Crystal & Space group & Case & Functional & Computed band gap [eV] & experiment \\
\hline
ScNbO4 & P-4m2 & at 3 GPa & PBE0 & 4.0 & ScNbO4 (P2/c): optical gap = 4.8 eV (from a fit with excitons, not a Tauc plot, at room temperature, by diffuse reflectance, on a powder) \\